Simulation summary

According to r²SCAN, rhombohedral sodium yttrium tetrafluoride (No. 166) has a calculated electronic band gap of 7.89 eV.
According to PBEsol, orthorhombic RuCS (No. 31) (ε_biax = -1.2% in the (100) plane) has a calculated electronic band gap of 0.00 eV.
At the PBEsol level, B4SbAs3 (P-43m) shows a calculated electronic band gap of 0.90 eV.
According to LDA, orthorhombic ordered GeS₀.₂₅Se₀.₇₅ (No. 25) has a calculated electronic band gap of 0.39 eV. Experimentally, GeS0.25Se0.75 (alloy, Pnma) has a band gap of 1.27 eV (nanostructure, diffuse reflectance).
According to r²SCAN+D3(BJ), orthorhombic potassium tetrafluoroargentate(II) (No. 65) (remark: doubtful: it relaxed to a cell whose proportions differ from the given one's by over 8%) has a calculated electronic band gap of 0.00 eV.
At the PBE+U level, rhombohedral LiErSe₂ (No. 166) (ε_biax = -1.2% in the (0001) plane) shows a calculated electronic band gap of 1.11 eV.
At the LDA level, cubic zirconium(IV) oxide (under 6 GPa pressure) shows a calculated electronic band gap of 3.34 eV. In experiments on ZrO2 (cubic fluorite, Fm-3m) at ambient pressure, the band gap is 5.8 eV (indirect).
At the HSE06 level, a sheet of MnI2 shows a calculated electronic band gap of 3.35 eV.
According to PBE, hexagonal LiPt₂Sn (No. 194) (+1.5% equibiaxial strain in (0001), other strain components zero) has a calculated electronic band gap of 0.00 eV.
According to PBE, monoclinic AuCuSn₂ (No. 12) (uniaxial strain ε = -1% along [001]) has a calculated electronic band gap of 0.00 eV.
At the LDA level, tetragonal ZrTaC₂ (No. 123) (ε_biax = +1.6% in the (001) plane) shows a calculated electronic band gap of 0.00 eV.
According to AM05, trigonal ordered ZnS₀.₅Se₀.₅ (No. 156) (ε_biax = +3% in the (112̄0) plane) has a calculated electronic band gap of 1.00 eV.
At the PBE+D3(BJ) level, rhombohedral GeSb₂Se₂Te₂ (No. 166) shows a calculated electronic band gap of 0.00 eV.
According to HSE06@PBE, cubic trigermanium tetranitride (No. 220) has a calculated electronic band gap of 3.34 eV.
According to HSE06, rhombohedral ordered In₀.₂₅Ga₀.₇₅P (No. 160) (ε_biax = +3% in the (0001) plane) has a calculated electronic band gap of 1.55 eV.
At the HSE06 level, orthorhombic KLaTi₂O₆ (No. 38) shows a calculated electronic band gap of 3.56 eV.
At the GFN1-xTB (tight binding) level, monoclinic ordered W₀.₅Mo₀.₅Se₁.₇₅Te₀.₂₅ (No. 6) (ε_biax = -1.5% in the (100) plane) (remark: doubtful: it relaxed to a cell whose proportions differ from the given one's by over 8%) shows a calculated electronic band gap of 0.98 eV.
According to LDA, tetragonal VWO₄ (No. 119) has a calculated electronic band gap of 0.00 eV.
At the HSE06 level, HfZrO4 (Cmmm) shows a calculated electronic band gap of 5.35 eV.
According to PBEsol, orthorhombic CuAl₄ (No. 68) (under 5 GPa pressure) has a calculated electronic band gap of 0.00 eV.
According to PW91, a sheet of In₃AlGa₂Se₆ (+4.8% in-plane biaxial strain) has a calculated electronic band gap of 0.96 eV.
At the PBEsol level, tetragonal YSc₂GaN₄ (No. 139) shows a calculated electronic band gap of 0.43 eV.
According to PBEsol, AgO (P42/mmc) has a calculated electronic band gap of 0.00 eV. In the lab, AgO (P21/c) shows a band gap of 1.1 eV (upper end of a quoted experimental range).
According to HSE06@PBE, a sheet of MoW₂Te₆ has a calculated electronic band gap of 1.65 eV.